Calculated properties

Compound, Space group, System, measured, Method, Remark, Result
Mg3Cd3Se4Te2, P3m1, "substitutional Bi impurity at the Te site (next to 4 Cd), 1/8 substitution", -, r2SCAN+D3(BJ), "doubtful: the moment doesn't fit the electron count, so bands are partly filled on this k-mesh", theoretical max. energy gap near E_F 0.223 eV; theoretical HOMO-LUMO energy gap ΔE_HL 0.000 eV
alpha-cristobalite GeO2, P4_12_12, "substitutional Cd impurity at the Ge site, 12.5% Cd doping", "undoped GeO2 (rutile, P42/mnm): band gap = 4.68 eV (10 K, optical absorption)", r2SCANh, -, theoretical max. energy gap near E_F 3.006 eV; theoretical HOMO-LUMO energy gap ΔE_HL 1.041 eV; total spin magnetic moment of the cell 2 μB; maximum spin magnetic moment on a single atom 0.465 μB